DFT results

crystal, symmetry, case, functional, remark, result, measured
3C-SiC, F-43m, "-3% biaxial strain in the (001) plane, other dimensions held", MACE-MPA-0+D3(BJ) (machine-learned potential), -, "energy relative to the unstrained cell 31.58 meV/atom; mean in-plane stress, positive in tension -17.46 GPa", -
W2AuAl5, "P4/mmm, #123", (001)-plane biaxial strain: +1.5%, RPBE, -, calculated band gap 0.00 eV, -
Sn4S3Se5, Cm, Cm order with 54% unlike pairs, PBE+D3(BJ), -, formation energy -0.43 eV/atom, -
LiAgSn2, "P-3m1, #164", pressurized to 2 GPa, CHGNet 0.3.0 (machine-learned potential), -, volume 22.0 Å³/atom, -
wurtzite CdS, "P63mc, #186", -, DFT-PBE, -, elastic Debye temperature 219.7 K, "Debye temperature = 215 K (wurtzite, calorimetric, low-temperature limit)"
NiAs-type MoN, -, (11-20)-plane biaxial strain: -1.6%, DFT-PBEsol, doubtful, energy relative to the unstrained cell 12.58 meV/atom, -
ordered PbS0.5Se0.5, -, "two-dimensional crystal, +4% uniaxial strain along the shortest lattice vector", GLLB-SC, -, calculated smallest direct gap 2.188 eV, -
TiPtTe4, P2/m, -, PBE+D3(BJ), -, net magnetic moment 0.04 μB/atom, -
Ag2In, "P63/mmc, #194", -, PET-OMat-S (machine-learned potential), -, volume 19.8 Å³/atom, -
Ba2ZrTiO6, "P4/mmm, #123", (001)-plane biaxial strain: +2%, DFT-PBE, -, mean electron effective mass 0.66 m_e, -
Cs4TiGeCl12, R-3m, -, PET-OMat-S (machine-learned potential), -, shear modulus (Hill average) 4.34 GPa; Young's modulus (Hill average) 11.17 GPa; elastic constant C11 15.11 GPa; elastic constant C12 6.00 GPa; elastic constant C13 5.34 GPa; elastic constant C33 15.47 GPa, -
MgCuZn, "Imma, #74", (001)-plane biaxial strain: +0.8%, PET-MAD-S 1.6 (machine-learned potential), -, "energy relative to the unstrained cell 0.923 meV/atom; mean in-plane stress, positive in tension 1.212 GPa", -
ordered Hf0.5Zr0.5I4, "P2, #3", -, PET-MAD-S 1.6+D3(BJ) (machine-learned potential), without LO-TO splitting, highest zone-center phonon frequency 221 cm-1, -
ordered CoGe0.25Si0.75, "R3, #146", (0001)-plane biaxial strain: -1.5%, DFT-PBEsol, -, "energy relative to the unstrained cell 6.492 meV/atom; mean in-plane stress, positive in tension -6.539 GPa", -
Hg4SSeTe2, "P-42m, #111", -, DFT (LDA), -, formation energy -0.17 eV/atom, -
Cd3S2Se, "P-3m1, #164", -, DFT-r2SCAN, -, calculated smallest direct gap 0.957 eV, -
ordered EuGa0.5Al1.5, "R-3m, #166", (0001)-plane biaxial strain: -0.75%, MACE-MPA-0 (machine-learned potential), -, volume 21.5 Å³/atom, -
ordered Ta0.5Nb0.5S2, "P-6m2, #187", -, PBE+D3(BJ), -, formation energy -1.16 eV/atom, -
EuCoInSn3, "Cmmm, #65", -, PBE+U, -, lattice constant a 4.466 Å; lattice constant b 32.60 Å; lattice constant c 4.363 Å, -
Ag5CuSn2, "Immm, #71", (010)-plane biaxial strain: +0.8%, DFT-PBE, -, "density of states within about 0.2 eV of the Fermi level 0.328 states/eV per atom; energy relative to the unstrained cell 0.548 meV/atom; mean in-plane stress, positive in tension 0.583 GPa", -
1T-NbTe2, "P-3m1, #164", shear strain of +3.38% between the [1-100] and [0001] directions, optB88-vdW, without LO-TO splitting, highest zone-center phonon frequency 245 cm-1, "unstrained NbTe2 (monoclinic distorted 1T, C2/m): highest zone-centre phonon = 254.1 cm⁻¹ (Raman spectroscopy)"
GeBi2Sb2S7, "P3m1, #156", -, DFT-r2SCAN, -, mean electron effective mass 0.23 m_e, -
Ba2LaFe3O9, "P-3m1, #164", pressurized to 5 GPa, DFT (LDA), -, lattice constant a 5.380 Å; lattice constant c 6.560 Å; density 7.321 g/cm³; mean distance to the nearest neighbour 2.050 Å; shortest distance from O to its first shell of neighbours 1.893 Å; longest distance from O to its first shell of neighbours 1.909 Å, -
Cu2MnSnS4, "I-42m, #121", at the lattice parameters of Cu2MnSnSe4, DFT-PBEsol, doubtful, density of states within about 0.2 eV of the Fermi level 0.114 states/eV per atom; spin polarisation near the Fermi level 21.31 %, -
Ba3ZrHf2O9, "P4/mmm, #123", -, DFT-PBEsol, without LO-TO splitting, highest zone-center phonon frequency 728 cm-1, -
cubic SrTiO3, "Pm-3m, #221", (111)-plane biaxial strain: -3%, PBE0, -, calculated band gap 3.98 eV, "unstrained SrTiO3 (perovskite, Pm-3m): band gap = 3.25 eV (ellipsometry)"
AuAg2Sn, "P-6m2, #187", -, MACE-MPA-0 (machine-learned potential), -, formation energy 0.04 eV/atom, -
ZrN, "P63/mmc, #194", -, RPBE, -, density of states within about 0.2 eV of the Fermi level 0.281 states/eV per atom, -
ordered Sn0.75Si0.25C, "P-43m, #215", (001)-plane biaxial strain: +0.8%, PBE+D3, -, "hole mass (harmonic mean over directions) 0.513 m_e; energy relative to the unstrained cell 1.486 meV/atom; mean in-plane stress, positive in tension 1.994 GPa", -
Cu2AlSb, Pmn21, -, DFT-PBE, -, volume 17.0 Å³/atom, -
Ti2VMoN4, "Cm, #8", (010)-plane biaxial strain: +1.2%, DFT-PBE, -, "density of states within about 0.2 eV of the Fermi level 0.474 states/eV per atom; energy relative to the unstrained cell 4.032 meV/atom; mean in-plane stress, positive in tension 5.763 GPa", -
NbMo, "Pm-3m, #221", -, DFT (LDA), -, density of states within about 0.4 eV of the Fermi level 0.656 states/eV per atom; energy relative to the Cmmm order -38.94 meV/atom, -